DFT results

compound, space group, system, theory, result, experimental value
UO3, P-1, -, r2SCAN+rVV10, E_f -3.17 eV/atom, "formation enthalpy -291 kcal/mol, or -3.155 eV/atom (ε, triclinic, 298 K)"
Ac2CuO4, I4/mmm, "double counting: fixed, kelvin: 600", PBEsol+DMFT at 600 K with a fixed double counting, "minimum of the magnetic-ion character at the VBM and at the CBM (DMFT, 0 if gapless or if the gap is set by a wide band) 0.0 %", -
barite-type CsClO4, -, -, r²SCAN, V/N 19.4 Å³ per atom, CsClO4 (F-43m): volume 21.01 Å³/atom (diffraction)
SrPdSnGe2, I4mm, -, r²SCAN, mass per unit volume 6.72 g/cm^3; cohesive energy Ec 3.92 eV/atom; DOS(EF) 0.33 per eV per atom, -
Na4La2(CO3)5, Cmc21, -, HSE06, calculated Eg^dir 6.67 eV; mass per unit volume 3.59 g/cm^3; signed distance to the hull of all other phases (positive above) -5 meV atom⁻¹, -
LaYNiMnO6, P21, -, r²SCAN, mass per unit volume 6.46 g/cm^3; signed distance to the hull of all other phases (positive above) 16 meV atom⁻¹; cohesive energy Ec 6.13 eV/atom, -
ZrNiSb, Pnma, -, PBE, V/N 18.1 Å³ per atom, -
InGaO3, P63/mmc, -, PBE, magnetic moment 0.00 Bohr magnetons per atom, -